DFT results

C1 Nb1 (F-43m), (110) facet, film 10.2 angstroms in thickness by DFT-r2SCAN => work function 3.87 eV; vs lab value: C1 Nb1 (Fm-3m): work function 4.02 eV (298 K)
Mo1 Nb1 W1 (Fmm2), (010) facet, film 6.8 angstroms in thickness by DFT-PBE => work function 4.87 eV
As4 Ru1 (P2_1/c), (010) facet, film 5.1 angstroms in thickness by DFT-PBE => work function 4.47 eV
PbO-type FeTe, two-dimensional crystal, thickness of 2 layers by DFT (LDA) => work function 4.43 eV; vs lab value: FeTe (P4/nmm): work function 4.43 eV (film, 10 layers, (001) face, UPS)
FeB4 (Pnnm), (010) surface, 10.5 Å film by DFT-PBEsol (remark: doubtful) => work function 5.84 eV
Cu, (0001)-oriented slab, about 8 Å thick, with rhodium in place of the outermost copper by DFT-PBEsol => work function 5.59 eV
ordered W0.5Mo0.5 (Cmmm), (010) facet, film 13.4 angstroms in thickness by DFT-PBEsol => work function 4.80 eV
B2 C1 Lu1 Ni2 (I4/mmm), (100) facet, film 6.9 angstroms in thickness by DFT-r2SCAN => work function 4.31 eV
B8 Cr1 Mn1 (C2/m), (100) facet, film 10.8 angstroms in thickness by BLYP => work function 5.00 eV
H1 Ta1 V1 (Fdd2), (010) facet, film 6.8 angstroms in thickness by DFT (LDA) => work function 4.42 eV
Co2 Ru1 (P-3m1), (0001) facet, film 18.3 angstroms in thickness by DFT-PBEsol (remark: not the ground state) => work function 5.05 eV
Bi2 Ca1 Mg2, (11-20)-oriented slab, about 10 Å thick, with nitrogen in place of the outermost bismuth by DFT (LDA) => work function 2.99 eV